{"compound": "VCu3 intermetallic", "space_group": "Pmmn", "method": "OFR2", "remark": "doubtful: it includes the strain energy of another functional's geometry", "energy of formation [eV per atom]": 0.1}
{"compound": "Zn5CdSiO8", "space_group": "Immm", "method": "MACE-MPA-0 (machine-learned potential)", "energy of formation [eV per atom]": -1.6}
{"compound": "Mg4SnSiO8", "space_group": "P3m1", "method": "HSE06 hybrid DFT", "energy of formation [eV per atom]": -2.5}
{"compound": "ordered Hf0.25Zr0.75Si2", "space_group": "P-1", "method": "HSE12", "remark": "doubtful: it includes the strain energy of another functional's geometry", "energy relative to the Cm order [meV/atom]": 0.054}
{"compound": "strontium copper oxide SrCu2O2", "space_group": "I41/amd", "method": "r2SCAN meta-GGA", "mean electron mass [electron masses]": 0.53}
{"compound": "Na2Cu2CaBi2 intermetallic", "space_group": "R-3m", "method": "PET-MAD-S 1.6 (machine-learned potential)", "bulk modulus [GPa]": 34}
{"compound": "TiNbCo5Pt intermetallic", "space_group": "Pmm2", "method": "vdW-DF-cx", "energy of formation [eV per atom]": -0.4}
{"compound": "InGa6Sb3As4", "space_group": "R3m", "method": "r2SCAN meta-GGA", "density [g/cm³]": 5.420, "mean distance to the nearest neighbour [Å]": 2.533, "lattice constant a [Å]": 4.195, "lattice constant c [Å]": 72.28, "mean distance from the Sb site to its 4 nearest neighbours [Å]": 2.645}
{"compound": "Mo6NiGa", "space_group": "Pm-3", "method": "DFT (PBEsol)", "energy of formation [eV per atom]": -0.1}
{"compound": "cubic antiperovskite Ca3GeO", "space_group": "Pm-3m", "method": "WC", "volume [Å³ per atom]": 20, "experimental value": "volume = 21.14 Å³/atom (diffraction)"}
{"compound": "AsO2", "space_group": "C2/c", "method": "M11-L", "calculated smallest direct gap [eV]": 2.534}
{"compound": "Lu2CCl2", "space_group": "R-3m", "system": "-1% uniaxial strain along [1-100]", "method": "rev-vdW-DF2", "calculated smallest direct gap [eV]": 0.938}
{"compound": "hafnium zirconium cadmium carbide HfZrCdC", "space_group": "Amm2", "system": "+2.25% shear strain between [100] and [010]", "method": "v2-sregTM", "density of states within about 0.2 eV of the Fermi level [states/eV per atom]": 0.377}
{"compound": "ordered Sr0.8Ba0.2S", "space_group": "I4/mmm", "method": "PET-OMat-S (machine-learned potential)", "elastic constant C44 [GPa]": 23.84, "Poisson's ratio (Hill average)": 0.232, "longitudinal speed of sound in a polycrystal [km/s]": 4.814, "transverse speed of sound in a polycrystal [km/s]": 2.844, "elastic Debye temperature [K]": 304.8}
{"compound": "manganese aluminum silicide Mn3Al2Si", "space_group": "Cmmm", "method": "DFT (PBEsol)", "net moment [μB per atom]": 1.0}
{"compound": "C12H12N2Te2", "space_group": "P-1", "system": "-1.5% uniaxial strain along [001]", "method": "r2SCAN+D3(BJ)", "remark": "doubtful", "hole mass (harmonic mean over directions) [m_e]": 1.303}